DFT results

MgCdHgS3 (space group P3m1), Cu substituting for Hg (site 2 of 2), 1 in 6
functional: GGA-PBEsol
remark: doubtful: the moment doesn't fit the electron count, so bands are partly filled on this k-mesh
total magnetic moment per cell: 0.553 Bohr magnetons
largest atomic spin magnetic moment: 0.169 Bohr magnetons

TlSbP₂S₆ (space group P2₁, #4)
functional: HSE06
unit-cell parameter a: 6.700 angstrom
lattice parameter b: 8.044 angstrom
c: 9.822 angstrom
expt.: a = 6.596, b = 7.588, c = 9.669 Å (293 K, powder X-ray diffraction, on the paper's own axes)

intermetallic BaBi₃ (space group Pm3̄m, #221), (111) slab, 11.7 Å film
functional: HISS
work function φ: 3.25 eV

scandium zirconium oxide Sc₄ZrO (space group P1̄, #2), neutral V(Sc) (14-fold site), 36-atom cell, from the pure elements
functional: r²SCAN
defect formation enthalpy ΔHf: 2.19 eV

Mg2ZnO3 (space group Ama2), (010) surface, 7.9 Å film
functional: SevenNet-0 (machine-learned potential)
surface energy σ: 0.77 J m⁻²

Pb₆S₂SeTe₃ (space group C2/m, #12), (010) slab, 13.2 Å film
functional: vdW-DF2
electron affinity (EA): 4.09 eV

Rh3Sn7 (space group Im-3m), neutral Sn vacancy (7-fold site), 40-atom cell
functional: optB88-vdW
average DOS within approximately ±0.4 eV of the Fermi level: 0.403 states/eV per atom

CuC₃NH₄I (space group P1̄, #2), nanosheet, 2 layers
functional: LDA
calculated energy band gap: 0.89 eV